Simulation summary

Calculations on MgZnO2 (P3m1) (+1.6% uniaxial strain along [0001]) with PBE yield a V/N of 12.4 Å³/atom. Calculations on CuGaO2 (P3m1) with SevenNet-l3i5 (machine-learned potential) yield a V/N of 12.3 Å³/atom. As measured, CuGaO2 (R-3m) has a volume of 11.32 Å³/atom (diffraction). Calculations on trigonal AuCuSnBi (P3m1) with PW91 yield a V/N of 23.0 Å³/atom. Calculations on HfO2 (P42/nmc) (at 12 GPa) with LDA yield a V/N of 10.0 Å³/atom. Experimentally, HfO2 (P21/c) at ambient pressure has a volume of 11.53 Å³/atom (diffraction).